First-principles data

Task: estimate the r²SCAN+rVV10 result for a sheet of MnSb2F12.
Answer: net moment 0.33 μB per atom

Q: What does DFT-PBE give for intermetallic Fe<sub>2</sub>CoPt<sub>2</sub>Ir<sub>3</sub> (space group No. 25)?
A: The net moment is 0.98 μB per atom.

Q: What does MS2 give for intermetallic Mn<sub>3</sub>CuZn<sub>4</sub> (space group No. 229)?
A: The net moment is 0.00 μB per atom.

Q: What does PBE+U give for rubidium calcium iron oxide (Rb<sub>2</sub>Ca<sub>2</sub>FeO<sub>4</sub>) (space group No. 12)?
A: The net moment is 0.44 μB per atom.

Q: What does DFT-PBEsol give for MnTe (manganese(II) telluride) (space group No. 194) (+2% biaxial strain in the (0001) plane, other dimensions held)?
A: The net moment is 0.00 μB per atom.

Task: estimate the DFT-PBEsol result for yttrium aluminum cobalt oxide (Y<sub>2</sub>AlCoO<sub>6</sub>) (space group No. 187) (remark: not the ground state).
Answer: net moment 0.19 μB per atom

Q: What does DFT-PBEsol give for intermetallic IrCo<sub>2</sub> (space group No. 164) (+2.4% uniaxial strain along [0001], other dimensions held) (remark: not the ground state)?
A: The net moment is 1.16 μB per atom.

Q: What does DFT-PBEsol give for InNi<sub>2</sub>O<sub>6</sub>Sb (space group No. 146) (-2% biaxial strain in the (0001) plane)?
A: The net moment is 0.00 μB per atom.

Q: What does BLYP give for strontium cadmium iron oxide (Sr<sub>2</sub>CdFeO<sub>4</sub>) (space group No. 139) (-0.8% biaxial strain in the (100) plane)?
A: The net moment is 0.36 μB per atom.

Task: estimate the DFT-PBE result for intermetallic IrCo<sub>3</sub> (space group No. 36).
Answer: net moment 1.32 μB per atom

Experiment gives Co3S2Sn2 (R-3m) a saturation moment per atom of 0.1412 μB (single crystal, 50 K, saturation magnetisation from M-H loop).
Task: estimate the DFT-PBE result for shandite-type Co<sub>3</sub>S<sub>2</sub>Sn<sub>2</sub> (spins ferromagnetic).
Answer: net moment 0.14 μB per atom

Q: What does DFT-PBEsol give for intermetallic TiMnGa<sub>2</sub> (space group No. 65) (+1.5% biaxial strain in the (001) plane)?
A: The net moment is 0.58 μB per atom.

Q: What does DFT (LDA) give for silver copper chromium oxide (AgCuCr<sub>2</sub>O<sub>4</sub>) (space group No. 12) (+2.25% shear strain between [100] and [010])?
A: The net moment is 0.75 μB per atom.

Task: estimate the DFT-r2SCAN result for CsNa2Ni2F7 (space group I4/mmm).
Answer: net moment 0.00 μB per atom

In the lab, unstrained CoPt (L1_0, P4/mmm) shows a saturation moment per atom of 0.95 μB (sample only partially ordered, neutron diffraction).
Task: estimate the DFT-PBEsol result for intermetallic CoPt (space group No. 187) (on the lattice of CoCu).
Answer: net moment 1.00 μB per atom

Q: What does DFT-PBE give for ScTaTi4 (space group F-43m) (on the lattice of ScTaV4)?
A: The net moment is 0.59 μB per atom.

Q: What does PW91 give for cobalt nickel silicide (CoNiSi) (space group No. 216) (on the lattice of PtNiSi)?
A: The net moment is 0.56 μB per atom.

Q: What does DFT-r2SCAN give for Ca3PtVO6 (space group R-3c)?
A: The net moment is 0.00 μB per atom.

Q: What does DFT (LDA) give for vanadium niobium sulfide (VNbS<sub>4</sub>) (space group No. 187) (-1.2% biaxial strain in the (0001) plane)?
A: The net moment is 0.07 μB per atom.

Task: estimate the rSCAN result for a two-dimensional structure of CrGe<sub>2</sub>Te<sub>6</sub>W.
Answer: net moment 0.58 μB per atom

Q: What does PBE+D4 give for CuCl2 (space group R-3m)?
A: The net moment is 0.33 μB per atom.

Q: What does r²SCAN+rVV10 give for ytterbium manganese antimonide (YbMn<sub>2</sub>Sb<sub>2</sub>) (space group No. 164) (-1% biaxial strain in the (0001) plane) (remark: 4f moments left out)?
A: The net moment is 0.00 μB per atom.

In experiments on Fe0.5Ni0.5 (alloy, Fm-3m) at ambient pressure, the saturation moment per atom is 1.69 μB (experimental value quoted from Swartzendruber et al.).
Task: estimate the WC result for tetrataenite (FeNi) (at 9 GPa).
Answer: net moment 1.51 μB per atom

Task: estimate the PBEsol+U result for C<sub>2</sub>FeMnO<sub>6</sub> (space group No. 148) (+3% biaxial strain in the (0001) plane).
Answer: net moment 0.10 μB per atom